DFT results

According to GGA-PBEsol, B7N4P3 (#119) (uniaxial strain ε = +2% along [100]) (remark: doubtful) has a harmonic mean of the directional hole effective masses of 0.295 m_e.
According to BEEF-vdW, cobalt digermanide (#12) ((001) plane strained biaxially by +3%, remaining dimensions unchanged) has a N(E) within ~0.2 eV of EF of 0.574 states/eV per atom.
At the GGA-PBEsol level, Mg6SSeTe4 (#156) (shear strain of +3.38% between the [0001] and [11-20] directions) shows an electron effective mass m* of 0.23 m_e.
At the GGA-PBEsol level, GaAu2Mn (#225) shows a frequency of the lowest Γ-point optical mode (negative values denote imaginary frequencies) of 84.83 cm-1.
At the HSE06 hybrid DFT level, white tin (elemental tin) (remark: doubtful: it includes the strain energy of another functional's geometry) shows a relative energy (diamond lattice taken as zero) of 106.8 meV/atom.
According to r2SCAN+rVV10, HfSn2H8 (#12) (remark: doubtful: it includes the strain energy of another functional's geometry) has a formation energy from the elements of 0.2 eV atom⁻¹.
According to SevenNet-l3i5 (machine-learned potential), Zr4C2SO (#166) has a G_Hill of 74.80 GPa, a VRH Young's modulus of 199.1 GPa, an elastic stiffness coefficient c11 of 310.6 GPa, an elastic stiffness coefficient c12 of 147.8 GPa, an elastic stiffness coefficient c13 of 144.2 GPa and an elastic stiffness coefficient c33 of 275.1 GPa.
Measurements on SiC (P3m1) at ambient pressure find a volume of 10.33 Å³/atom (diffraction). According to r2SCAN meta-GGA, 21R-carborundum (#160) (under 4 GPa pressure) has a mean atomic volume of 10 Å3/atom.
At the HSE06 hybrid DFT level, SrZn2PbTe4 (P2/m) (remark: doubtful: the gap is so narrow that the bands may be crossed or inverted) shows a computed direct band gap of 0.911 eV.
At the HSE06@PBE level, SnCd4SiO8 (#10) shows a computed E_gap of 2.2 eV.
At the HSE06 hybrid DFT level, PtPd6 (#12) shows a mean atomic volume of 15 Å3/atom.
At the MS0 level, VTa2HfC3 (#160) (remark: doubtful: it includes the strain energy of another functional's geometry) shows a formation energy from the elements of -0.5 eV atom⁻¹.